* L12 ScGa3: PBEsol volume 16.6 Å³/atom; vs expt.: volume = 17.17 Å³/atom (diffraction)
* Ba2ZnBiSb in Ima2, No. 46: PBE volume 37.8 Å³/atom
* HgBeS2 in P6_3mc, No. 186: PBEsol volume 19.2 Å³/atom
* ZrP2 in Pnma, No. 62: MACE-MPA-0 (machine-learned potential) volume 16.2 Å³/atom; vs expt.: volume = 16.69 Å³/atom (diffraction)
* Li2ZnFeF7 in Ima2: PBE+U volume 12.7 Å³/atom
* Ca3VCAs2 in P-6m2, No. 187: PBEsol volume 21.7 Å³/atom
* Mg2Zn3O5 in R3m, No. 160, at 4 GPa: rigid-ion Morse (force field) volume 11.5 Å³/atom
* Zr2Ti3N5 in I4/mmm, No. 139, (001) plane strained biaxially by -1.5%: PBEsol volume 10.2 Å³/atom